{"compound": "tetragonal KNi2Se2", "space_group": "I4/mmm, No. 139", "method": "r2SCAN", "V/N [Å3/atom]": 19.9, "measured": "volume 20.49 Å³/atom (300 K, diffraction)"}
{"compound": "orthorhombic HfWTi2O8", "space_group": "Cmm2, No. 35", "system": "neutral vacant Ti site (site 2 of 2), 24-atom cell, μi = μi(pure element)", "method": "r2SCAN", "formation energy [eV]": 4.06}
{"compound": "ZrMo2", "space_group": "I41/amd", "system": "neutral Zr vacancy, under -0.8% of biaxial strain in the (001) plane, 24-atom cell", "method": "r2SCAN", "density of states within about 0.4 eV of the Fermi energy [states/eV per atom]": 0.814}
{"compound": "Cs2TiBrICl4", "space_group": "I4mm", "system": "(100) surface, 7.4 Å film", "method": "r2SCAN", "remark": "doubtful: it includes the strain energy of another functional's geometry", "surface energy γ [J/m2]": 0.08}
{"compound": "SiGe5N8", "space_group": "Pm", "system": "Sb substituting for Ge (site 3 of 5), 1 in 10", "method": "PBE", "remark": "doubtful: it includes the strain energy of another functional's geometry", "substitution energy E_sub [eV]": 4.05}
{"compound": "monoclinic In3Cu5O4", "space_group": "P2, No. 3", "system": "(100) face, thickness t = 9.0 Å", "method": "PBE", "average nearest-neighbour interatomic distance [Å]": 1.974, "separation of the film's two opposite outermost atomic planes [Å]": 7.997, "separation of the closest pair of atoms [Å]": 1.832}
{"compound": "orthorhombic W2MoSi6", "space_group": "C222, No. 21", "system": "Re on the Mo site, substituted fraction x = 1/4", "method": "r2SCAN", "substitution energy E_sub [eV]": 1.26}
{"compound": "monoclinic ordered Hf0.25Zr0.5Ti0.25O2", "space_group": "Pm, No. 6", "system": "Si on the Ti site, substituted fraction x = 1/4", "method": "HSE06", "calculated largest energy gap near the Fermi level [eV]": 3.826, "calculated gap between the highest occupied and lowest unoccupied levels [eV]": 3.826}